DFT results

Crystal	Symmetry	System	Functional	Remark	Result	lab value
AlSbP2Br2	P2/m, monoclinic	-	DFT (PBE)	-	formation energy -0.20 eV/atom	-
MoRu	R-3m, rhombohedral	-	DFT (r2SCAN)	-	electronic DOS in a window of about ±0.2 eV centered on the Fermi energy 0.962 states/eV per atom; Fermi velocity averaged over the Fermi surface 5.726 10⁵ m/s	-
rock-salt silver(I) fluoride	-	-	WC	doubtful	electronic DOS in a window of about ±0.2 eV centered on the Fermi energy 0.190 states/eV per atom	-
Cd5S3Se2	I-4m2	-	DFT (r2SCAN)	-	harmonic mean of the directional hole effective masses 0.323 m_0	-
Tm6Co2Sn	Immm, orthorhombic	-	DFT (PBE)	-	a 9.272 Å; unit-cell edge length b 9.501 Å; c 9.808 Å	-
ordered GaTe0.5Se0.5	P4/mbm, tetragonal	-	DFT (PBEsol)	doubtful: it includes the strain energy of another functional's geometry	ΔE relative to the Fmmm configuration -10.87 meV atom⁻¹	-
gold monoselenide (AuSe)	P6_3/mmc, hexagonal	-	PBE+D4	-	V/N 20.8 Å^3/atom	volume = 19.81 Å³/atom (diffraction)
BePbAs2	R3m	-1.2% uniaxial strain along [11-20]	PET-OMAD-S (machine-learned potential)	-	E_strain 0.860 meV atom⁻¹; longitudinal stress in uniaxial tension (+) or compression (−) -0.983 GPa	-
HfTi3O8	Cmmm	-1.5% biaxial strain in the (100) plane	GLLB-SC	-	harmonic mean of the directional hole effective masses 2.313 m_0	-
platinum silicide (PtSi)	P2_13, cubic	-	MACE-MPA-0 (machine-learned potential)	doubtful: the cell is unstable against strain in DFT	single-crystal elastic constant C11 88.53 GPa; single-crystal elastic constant C12 180.6 GPa; single-crystal elastic constant C44 -4.30 GPa	-
rock-salt titanium mononitride	Fm-3m, cubic	-	PBE+D2	-	V/N 9.5 Å^3/atom	volume = 9.49 Å³/atom (diffraction)
Co2NiCu2	P3m1, trigonal	+0.75% axial strain in the [0001] direction	DFT (PBEsol)	doubtful	net spin moment 0.76 Bohr magnetons per atom	-
ordered Sn0.5Si0.5O2	Cmmm, orthorhombic	sheared by +6.75% between the [001] and [010] axes	DFT (r2SCAN)	-	harmonic mean of the directional hole effective masses 1.360 m_0; E_strain 11.95 meV atom⁻¹; shear stress σs 5.760 GPa	-
AsPSe3	C2/m	-	PET-OMAD-S+D3(BJ) (machine-learned potential)	-	V/N 20.2 Å^3/atom	-
W2MoO9	Cmmm, orthorhombic	-	DFT (PBE)	-	lowest ω_opt(Γ) (< 0 if imaginary) -386.0 cm-1	-
SrSnO2	P4mm, tetragonal	-	rev-vdW-DF2	without LO-TO splitting	highest-frequency Γ mode without LO–TO splitting 363 cm-1	-